First-principles data

ordered Na₁.₅Li₁.₅As (space group #156)
functional: PET-MAD-S 1.6 (machine-learned potential)
elastic constant C44: 7.26 GPa

W (space group Im-3m)
functional: rev-vdW-DF2
elastic constant C44: 146.8 GPa
Poisson's ratio (Hill average): 0.288
longitudinal speed of sound in a polycrystal: 5.190 km/s
transverse speed of sound in a polycrystal: 2.832 km/s
elastic Debye temperature: 373.7 K
experiment: C44 = 151 GPa (bcc, single crystal, 298 K), Poisson's ratio = 0.28 (bulk), longitudinal speed of sound = 5.174 km/s, transverse speed of sound = 2.887 km/s (293 K), Debye temperature = 400 K (calorimetric, low-temperature limit)

AuCu3Sn4 (space group P-6m2)
functional: PET-OMAD-S (machine-learned potential)
elastic constant C44: 42.73 GPa
Poisson's ratio (Hill average): 0.327
longitudinal speed of sound in a polycrystal: 3.724 km/s
transverse speed of sound in a polycrystal: 1.888 km/s
elastic Debye temperature: 235.1 K

TiWCu₂ (space group #123)
functional: MACE-MPA-0 (machine-learned potential)
elastic constant C44: 98.37 GPa
Poisson's ratio (Hill average): 0.332
longitudinal speed of sound in a polycrystal: 4.660 km/s
transverse speed of sound in a polycrystal: 2.335 km/s
elastic Debye temperature: 321.4 K

B2 AlRu (space group Pm-3m)
functional: revPBE
elastic constant C44: 125.2 GPa
Poisson's ratio (Hill average): 0.272
longitudinal speed of sound in a polycrystal: 6.604 km/s
transverse speed of sound in a polycrystal: 3.695 km/s
elastic Debye temperature: 511.2 K
experiment: Poisson's ratio = 0.28 (polycrystal, experimental column of Table 8)

ZnHg₂STe₂ (space group #156), on the lattice of CdHg2STe2
functional: MACE-MPA-0 (machine-learned potential)
elastic constant C44: 13.88 GPa
Poisson's ratio (Hill average): 0.279
longitudinal speed of sound in a polycrystal: 2.821 km/s
transverse speed of sound in a polycrystal: 1.561 km/s
elastic Debye temperature: 160.3 K

ordered Mg₀.₅Zn₀.₅Se (space group #160)
functional: SevenNet-l3i5 (machine-learned potential)
elastic constant C44: 14.10 GPa

Sr₃MgO₄ (space group #123)
functional: rigid-ion Morse (force field)
elastic constant C44: 33.79 GPa
Poisson's ratio (Hill average): 0.267
longitudinal speed of sound in a polycrystal: 5.526 km/s
transverse speed of sound in a polycrystal: 3.117 km/s
elastic Debye temperature: 414.1 K

rock-salt zirconium mononitride (space group #225)
functional: LDA
elastic constant C44: 135.5 GPa
experiment: C44 = 138 GPa (295 K, neutron scattering)

ordered SnS₀.₅Se₀.₅ (space group #123), on the lattice of Cd2SSe
functional: PW91
elastic constant C44: 13.02 GPa

ordered Mg₀.₆Zn₀.₄O (space group #166)
functional: MACE-MPA-0+D3(BJ) (machine-learned potential)
elastic constant C44: 77.89 GPa

Al2AsSb (space group P3m1)
functional: PET-OMAD-S+D3(BJ) (machine-learned potential)
elastic constant C44: 25.43 GPa
Poisson's ratio (Hill average): 0.296
Vickers hardness (empirical estimate): 4.421 GPa
longitudinal speed of sound in a polycrystal: 4.941 km/s
transverse speed of sound in a polycrystal: 2.657 km/s
elastic Debye temperature: 301.7 K

W2VN3 (space group P-6)
functional: PET-OMat-S (machine-learned potential)
elastic constant C44: 105.3 GPa

rhombohedral caesium germanium chloride, on the lattice of CsGeBr3
functional: PET-OMAD-S (machine-learned potential)
elastic constant C44: 6.25 GPa
Poisson's ratio (Hill average): 0.132
longitudinal speed of sound in a polycrystal: 1.905 km/s
transverse speed of sound in a polycrystal: 1.240 km/s
elastic Debye temperature: 125.5 K

TlAlPAs (space group #156)
functional: PET-OMAD-S (machine-learned potential)
elastic constant C44: 23.44 GPa
Poisson's ratio (Hill average): 0.296
longitudinal speed of sound in a polycrystal: 4.172 km/s
transverse speed of sound in a polycrystal: 2.247 km/s
elastic Debye temperature: 255.7 K

Fe₅Pt₂Ni₃ (space group #123)
functional: PET-OMat-S (machine-learned potential)
elastic constant C44: 124.1 GPa
Poisson's ratio (Hill average): 0.270
longitudinal speed of sound in a polycrystal: 5.193 km/s
transverse speed of sound in a polycrystal: 2.916 km/s
elastic Debye temperature: 419.3 K